Crystal & Symmetry & System & Method & Calculated energy gap [eV] & observed \\
\hline
fergusonite LaNbO4 & C2/c & - & DD-PBE0 & 5.88 & optical gap = 4.35 eV (from a fit that allows for excitons, at an unstated temperature, by diffuse reflectance, on a powder) \\
SnSi7 & P-4m2 & -1.2% biaxial strain in the (001) plane & TASK & 0.60 & - \\
monoclinic CsCdInBr$_{2}$Cl$_{4}$ & C2 & on the lattice of CsZnInBr2Cl4 & DD-r2SCANH & 6.45 & - \\
V$_{2}$CGa MAX phase & - & - & hybrid DFT (HSE06) & 0.00 & - \\
monoclinic Al$_{2}$In$_{2}$PAs$_{3}$ & C2/m & +2.4% biaxial strain in the (001) plane & SOGGA & 0.00 & - \\
hexagonal BaZnOTe & P6$_{3}$mc & - & hybrid DFT (HSE06) & 2.96 & - \\
orthorhombic InAl$_{2}$P$_{3}$ & Imm2 & - & AM05 & 1.48 & - \\
trigonal Pt$_{2}$AgS$_{3}$ & P$\bar{3}$m1 & - & hybrid DFT (HSE06) & 1.00 & - \\